1. Ni2ZnGe (space group Fm-3m), at 1.5 GPa: r²SCAN N(E) within ~0.2 eV of EF 0.437 states/eV per atom, mean Fermi speed 6.918 10⁵ m/s
2. Pd4V2Si3 (space group Amm2): GGA-PBE N(E) within ~0.2 eV of EF 0.532 states/eV per atom
3. HfCu (space group P-6m2), on the lattice of TiCu: SCAN N(E) within ~0.2 eV of EF 0.862 states/eV per atom, mean Fermi speed 3.995 10⁵ m/s
4. CuCo₆Ni (space group No. 6): GGA-PBE N(E) within ~0.2 eV of EF 1.099 states/eV per atom, spin polarisation in the vicinity of the Fermi level -72.41 %, maximum site-projected spin moment 1.686 Bohr magnetons
5. Sn₃C₂Ge (space group No. 156): GGA-PBEsol N(E) within ~0.2 eV of EF 0.265 states/eV per atom
6. AgCuNiSn (space group F-43m): GGA-PBEsol N(E) within ~0.2 eV of EF 0.392 states/eV per atom, mean Fermi speed 8.426 10⁵ m/s
7. NiAs-type PtBi: GGA-PBE N(E) within ~0.2 eV of EF 0.481 states/eV per atom, mean Fermi speed 8.850 10⁵ m/s
8. TiSi (space group No. 225): r²SCAN N(E) within ~0.2 eV of EF 0.242 states/eV per atom, mean Fermi speed 3.707 10⁵ m/s
9. C54-TiSi₂, (001) biaxial strain, ε = +1.2%: GGA-PBE N(E) within ~0.2 eV of EF 0.368 states/eV per atom, energy relative to the unstrained structure 3.946 meV per atom, average in-plane normal stress (+ tensile, − compressive) 3.637 GPa
10. D03 Fe₃Al: AM05 N(E) within ~0.2 eV of EF 0.850 states/eV per atom, mean Fermi speed 2.512 10⁵ m/s, spin polarisation in the vicinity of the Fermi level -41.35 %, maximum site-projected spin moment 2.327 Bohr magnetons; vs experiment: ordered moment = 2.18 μB (for Fe)
11. LaZn2 (space group P6/mmm): r²SCAN N(E) within ~0.2 eV of EF 1.022 states/eV per atom, mean Fermi speed 3.318 10⁵ m/s
12. Hf₃TiN₄ (space group No. 221), with the lattice vectors of Hf₃ZrN₄: GGA-PBE N(E) within ~0.2 eV of EF 0.408 states/eV per atom
13. Ge₂SSe₃, sheet: GGA-PBE N(E) within ~0.2 eV of EF 0.200 states/eV per atom
14. WC-type MoN: GGA-PBEsol N(E) within ~0.2 eV of EF 0.531 states/eV per atom, mean Fermi speed 6.407 10⁵ m/s, E − E(P63mc) 98.93 meV per atom
15. CoPtNi (space group No. 44), (001) biaxial strain, ε∥ = +2%, ε⊥ = 0: DFT-LDA N(E) within ~0.2 eV of EF 1.085 states/eV per atom, mean Fermi speed 2.928 10⁵ m/s, spin polarisation in the vicinity of the Fermi level -65.17 %, maximum site-projected spin moment 1.839 Bohr magnetons
16. Co2CuNi (space group Cmmm): GGA-PBE N(E) within ~0.2 eV of EF 1.123 states/eV per atom, mean Fermi speed 2.682 10⁵ m/s, spin polarisation in the vicinity of the Fermi level -71.15 %, maximum site-projected spin moment 1.659 Bohr magnetons
17. Ru₄Pt (space group No. 164), (0001) biaxial strain, ε∥ = -3%, ε⊥ = 0: GGA-PBE N(E) within ~0.2 eV of EF 0.870 states/eV per atom, energy relative to the unstrained structure 63.16 meV per atom, average in-plane normal stress (+ tensile, − compressive) -25.81 GPa
18. SbNbS₄ (space group No. 8): DFT-LDA N(E) within ~0.2 eV of EF 0.241 states/eV per atom
19. MoVS₄ (space group No. 187), (0001) biaxial strain, ε = +1.5%: r²SCAN N(E) within ~0.2 eV of EF 0.102 states/eV per atom, spin polarisation in the vicinity of the Fermi level -22.80 %, maximum site-projected spin moment 1.016 Bohr magnetons
20. NiCo₂Si₂ (space group No. 156), with the lattice vectors of NiCo₂Ge₂: GGA-PBE N(E) within ~0.2 eV of EF 0.943 states/eV per atom
21. HfTiN₂ (space group No. 123), ε_[110] = +1.6%, uniaxial: GGA-PBEsol N(E) within ~0.2 eV of EF 0.397 states/eV per atom, mean Fermi speed 7.581 10⁵ m/s, energy relative to the unstrained structure 4.742 meV per atom, uniaxial normal stress (compression negative) 9.032 GPa
22. Cr₂OSe (space group No. 166): GGA-PBEsol (remark: not the ground state) N(E) within ~0.2 eV of EF 0.664 states/eV per atom, mean Fermi speed 2.996 10⁵ m/s, spin polarisation in the vicinity of the Fermi level 55.97 %, maximum site-projected spin moment 3.455 Bohr magnetons
23. CdAl (space group No. 166): PW91 N(E) within ~0.2 eV of EF 0.377 states/eV per atom, mean Fermi speed 12.80 10⁵ m/s
24. TiMo (space group No. 166), under 1.5 GPa pressure: GGA-PBE N(E) within ~0.2 eV of EF 1.254 states/eV per atom, mean Fermi speed 4.134 10⁵ m/s